First-principles data

Mg2SiSe4 (space group I-4) was studied in HSEsol, where its calculated band gap equals 3.18 eV.
Within HSE, rhombohedral Hf2HgSrO6 (space group R32) is found to have a calculated band gap of 3.23 eV.
cubic AuCsCl3 was studied in r2SCAN+rVV10, where its calculated band gap equals 0.00 eV.
hexagonal GaBeSc (space group P63/mmc) was studied in r²SCAN, where its calculated band gap equals 0.00 eV.
Within GGA-PBE, lacunar spinel V4GaSe8 (space group F-43m) is found to have a calculated band gap of 0.00 eV. Experiment gives it a band gap of 0.17 eV (cubic lacunar spinel, single crystal, 300 K, infrared reflectivity).
CsGdZnTe3 (space group Cmcm) was studied in r²SCAN, where its calculated band gap equals 1.86 eV. As measured, CsGdZnTe3 (Cmcm) has a band gap of 2.13 eV (single crystal, single-crystal optical absorption).
trigonal Os5V3Si (space group P3m1) was studied in r²SCAN, where its calculated band gap equals 0.00 eV.
Within HSE, tetragonal Cu4SiS4 (space group I-42m) is found to have a calculated band gap of 2.07 eV.